Computed values

Q: What does DFT-PBEsol give for BeZnS₂ [P4̄m2, no. 115]?
A: The lowest Γ-point phonon frequency excluding acoustic modes (imaginary reported as negative) is 144.2 cm-1, the mean electronic dielectric constant ε∞ is 5.750, the average lattice thermal conductivity at 300 K is 30.16 W m⁻¹ K⁻¹, the phonon thermal conductivity κph in the plane normal to c at 300 K is 33.85 W m⁻¹ K⁻¹, the c-axis κ_lat at 300 K is 22.80 W m⁻¹ K⁻¹ and the average lattice thermal conductivity of the isotopically pure crystal at 300 K is 33.44 W m⁻¹ K⁻¹.

Q: What does RPA@r2SCAN give for Ti₂Ga [Immm, no. 71]?
A: The E_f is -0.39 eV per atom.
In the lab, Ti2Ga (P63/mmc) shows a formation enthalpy of -117 kJ/mol, or -0.404 eV per atom (give or take 0.015, by high-temperature direct synthesis calorimetry).